First-principles data

crystal & space group & functional & volume [Å³/atom] & lab value \\
\hline
rhombohedral Sc$_4$Ru$_3$Ga intermetallic & R-3m, No. 166 & r2SCAN & 17 & - \\
Sc4Np4O11 & Pm & r2SCAN+U & 14 & - \\
orthorhombic HfCu$_6$Zn$_6$ intermetallic & Immm, No. 71 & r2SCAN & 13 & - \\
FePt & C2/m & r2SCAN & 14 & FePt (P4/mmm): volume = 13.70 Å³/atom (diffraction) \\